{"formula": "ZrZn3", "sg": "Pm-3m", "xc": "DFT-PBEsol", "cell volume per atom [Å3/atom]": 16.1}
{"formula": "NaBiTi2O6 (bismuth sodium titanate)", "sg": "Fm-3m", "xc": "DFT (LDA)", "theoretical band gap [eV]": 1.45, "measured": "Na0.5Bi0.5TiO3 (alloy, R3c): optical gap = 3.03 eV (ceramic, direct-gap Tauc extrapolation, UV-visible Tauc plot)"}
{"formula": "NbW2C2N", "sg": "P3m1", "case": "+1% biaxial strain in the (0001) plane", "xc": "DFT (LDA)", "a-axis lattice constant [Å]": 2.931, "c-axis lattice parameter [Å]": 8.467, "density ρ [g/cm^3]": 13.14, "mean NN distance [Å]": 2.183, "min. N–1NN distance [Å]": 2.172, "longest center-to-vertex distance in the N coordination polyhedron [Å]": 2.252}
{"formula": "GeSi2O6", "sg": "C2", "case": "ε_biax = +2% in the (001) plane, all other strains zero", "xc": "PBE+D3(BJ)", "average electron effective mass [mₑ]": 0.66}
{"formula": "TaNbO5", "sg": "P1", "xc": "MACE-MPA-0 (machine-learned potential)", "cell volume per atom [Å3/atom]": 14.5}
{"formula": "Ba2TiRuO6", "sg": "Fm-3m", "xc": "DFT-r2SCAN", "cell volume per atom [Å3/atom]": 12.8}
{"formula": "Ca3FeNiO6", "sg": "R-3c", "xc": "DFT-r2SCAN", "highest spin magnetic moment among all atomic sites [μB]": 4.040}
{"formula": "ordered Hf0.75Ti0.25N", "sg": "C2/m", "case": "under biaxial strain of -0.75% in the (010) plane", "xc": "DFT-PBE", "cell volume per atom [Å3/atom]": 11.2}
{"formula": "Si3Ge2Sn", "sg": "P3m1", "case": "ε_biax = +3.6% in the (0001) plane, all other strains zero", "xc": "DFT (LDA)", "lowest Γ-point phonon frequency excluding acoustic modes (imaginary reported as negative) [1/cm]": 58.40}
{"formula": "GaSbPAs", "sg": "R3m", "xc": "MACE-MPA-0 (machine-learned potential)", "cell volume per atom [Å3/atom]": 28.1}
{"formula": "matlockite (PbFCl)", "sg": "P4/nmm", "xc": "DFT-r2SCAN", "melting temperature Tm [K]": 804.2, "measured": "melting point = 874 K"}
{"formula": "Li8HfO6", "sg": "R-3", "case": "ε_biax = +3% in the (0001) plane, all other strains zero", "xc": "DFT-PBEsol", "strain energy Es [meV per atom]": 11.17, "mean biaxial stress (tension positive) [GPa]": 6.411}
{"formula": "ordered In0.5Ga0.5P", "sg": "P3m1", "case": "under biaxial strain of -0.8% in the (0001) plane", "xc": "PBE+D3", "remark": "without LO-TO splitting", "highest optical phonon frequency at Γ [1/cm]": 355, "measured": "unstrained In0.5Ga0.5P (alloy, F-43m): highest zone-centre phonon = 372 cm⁻¹ (infrared transmission)"}
{"formula": "Pb3HfSn2O9", "sg": "Cmmm", "xc": "DFT (LDA)", "cell volume per atom [Å3/atom]": 13.3}
{"formula": "Ba2ZrPbO6", "sg": "Fm-3m", "case": "under biaxial strain of -2% in the (001) plane", "xc": "DFT-PBEsol", "remark": "doubtful", "orientationally averaged effective hole mass (harmonic average) [mₑ]": 1.239}
{"formula": "A-type lanthana", "case": "under biaxial strain of -1.5% in the (0001) plane", "xc": "DFT-PBEsol", "cell volume per atom [Å3/atom]": 15.8, "measured": "unstrained La2O3 (Ia-3): volume = 18.62 Å³/atom (diffraction)"}
{"formula": "Ta3W2Ru5", "sg": "P2/m", "case": "under biaxial strain of +2% in the (001) plane", "xc": "DFT-PBE", "electronic density of states near the Fermi level (within about 0.2 eV) [states/eV per atom]": 0.600, "mean biaxial stress (tension positive) [GPa]": 7.280}
{"formula": "Cu2CdO4", "sg": "I41/a", "xc": "DFT (LDA)", "ΔE relative to I41/amd [meV per atom]": -106.0}
{"formula": "BaB2S4", "sg": "Cc", "case": "+2.4% biaxial strain in the (100) plane", "xc": "DFT-r2SCAN", "average electron effective mass [mₑ]": 1.11}
{"formula": "HfZrB2", "sg": "P4/mmm", "case": "on the lattice of HfZrC2", "xc": "PET-MAD-S 1.6 (machine-learned potential)", "C44 [GPa]": 95.38, "Poisson's ratio (Hill)": 0.259, "polycrystalline longitudinal sound velocity [km/s]": 6.295, "polycrystalline transverse sound velocity [km/s]": 3.591, "θD^el [K]": 507.5}
{"formula": "periclase (magnesia)", "xc": "DFT-PBEsol", "cell volume per atom [Å3/atom]": 9.4, "measured": "volume = 9.33 Å³/atom (298 K, diffraction)"}
{"formula": "Ge3Hf3N8", "sg": "R-3m", "xc": "DFT-PBEsol", "E_form [eV atom⁻¹]": -0.83}
{"formula": "ZrN (zirconium mononitride)", "sg": "P63/mmc", "case": "-0.5% uniaxial deformation along [0001]", "xc": "DFT-r2SCAN", "a-axis lattice constant [Å]": 3.190, "c-axis lattice parameter [Å]": 5.461, "density ρ [g/cm^3]": 7.263, "mean NN distance [Å]": 2.292, "min. N–1NN distance [Å]": 2.292, "longest center-to-vertex distance in the N coordination polyhedron [Å]": 2.292, "measured": "unstrained ZrN (B1, Fm-3m): density = 7.3 g/cm³ (X-ray)"}
{"formula": "Pt4Bi7Sb", "sg": "R3", "case": "under biaxial strain of +0.8% in the (0001) plane", "xc": "DFT-PBEsol", "cell volume per atom [Å3/atom]": 25.1}